Computed values

Experimentally, NiP2 (C2/c) has a formation enthalpy of -0.4457 eV/atom (powder, thermochemical tables). When monoclinic nickel diphosphide is calculated with RPBE, the formation enthalpy is -0.34 eV atom⁻¹.

When Ni2B (I4/mcm) is measured, the volume is 8.82 Å³/atom (diffraction). When tetragonal dinickel boride (Ni2B) (I4/mcm) is calculated with PBE0, the average volume per atom is 8.5 A^3/atom.

We ran GGA-PBE on tetragonal cerium tetraboride (CeB4) (P4/mbm) and found that its magnetic moment per atom is 0.00 μB per atom.

As measured, Cu6Sn5 (C2/c) has a volume of 17.78 Å³/atom (diffraction). When Cu6Sn5 (C2/c) is calculated with rev-vdW-DF2, the average volume per atom is 18.1 A^3/atom.

When EuF2 (Fm-3m) is measured, the zone-centre LO phonon is 347 cm⁻¹ (fluorite, 298 K). We ran rev-vdW-DF2 on cubic europous fluoride (EuF2) (Fm-3m) (remark: the same as its TO mode, since it is a metal in this method) and found that its νLO(Γ) is 173 cm^-1.

Experiment gives In4Te3 (Pnnm) a formation enthalpy of -235.5 kJ/mol (powder, 298.15 K, bomb calorimetry of the reaction with Te to InTe). When In4Te3 (Pnnm) is calculated with B3LYP (remark: it relaxed far from the starting structure), the formation enthalpy is -0.45 eV atom⁻¹.

As measured, Tl2SnS3 (C2/m) has a band gap of 1.44 eV (monoclinic). When Tl2SnS3 (C2/m) (on the r2SCAN+rVV10 structure) is calculated with G0W0 from r2SCAN, the theoretical min. direct gap is 1.88 eV.

When Na2WO4 (Fd-3m) is calculated with PBE0, the electronic dielectric constant is 2.63.

When BaB6 (Pm-3m) is calculated with BLYP, the theoretical min. direct gap is 0.11 eV.

When tetragonal O1 S6 Sn2 Sr2 Zn1 (P-421m) is calculated with r2SCAN meta-GGA, the average volume per atom is 25.0 A^3/atom.

In experiments on NiCr2O4 (Fd-3m), the optical gap is 1.8 eV (spinel, ceramic, 298 K, UV-Vis absorption). When cubic nickel(II) chromite (NiCr2O4) (Fd-3m) is calculated with r2SCAN0, the theoretical min. direct gap is 5.46 eV.

When NaNbO3 (Pbcm) is measured, the smallest direct gap is 4.45 eV (295 K, spectroscopic ellipsometry). We ran HISS on P-phase sodium metaniobate (Pbcm) (on the r2SCAN structure) and found that its theoretical min. direct gap is 4.60 eV.